DFT results

ScTaPt2 (Amm2, orthorhombic)
functional: DFT-PBEsol
volume: 16.8 Å³/atom

PdPt3 (Pm-3m, cubic)
functional: DFT (LDA)
remark: doubtful
density of states within about 0.4 eV of the Fermi level: 1.450 states/eV per atom

stishovite (SiO2), (001) surface plane, 5.4 Å thin film
functional: HSE06@PBE
calculated band gap: 6.17 eV
experiment: bulk SiO2 (P42/mnm): optical gap = 8.75 eV (single crystal, 290 K, optical absorption threshold)

Zr2O2TeS (P21, monoclinic)
functional: DFT (r2SCAN)
hole mass (harmonic mean over directions): 0.661 m_e
shear modulus (Hill average): 46.05 GPa
Young's modulus (Hill average): 122.8 GPa
highest zone-centre vibration of the computed cell: 506.4 cm⁻¹
energy of mixing from ZrOS and ZrOTe in the P213 structure: 33.97 meV/atom
Poisson's ratio (Hill average): 0.333

LaYO2H2 (P4/nmm, tetragonal)
functional: MACE-MPA-0 (machine-learned potential)
bulk modulus: 108 GPa

ordered Al0.5In0.5N(11-20) surface (R-3m, rhombohedral), 6.1 Å thin film
functional: DFT-PBE
work function: 4.75 eV

Pb2Be2MgS5(100) surface (C2/m, monoclinic), 12.9 Å thin film
functional: DFT (r2SCAN)
remark: doubtful: it includes the strain energy of another functional's geometry
surface energy: 0.13 J/m2

PdF2-type MgF2(001) surface, 7.4 Å thin film
functional: DFT-PBEsol
surface energy: 0.87 J/m2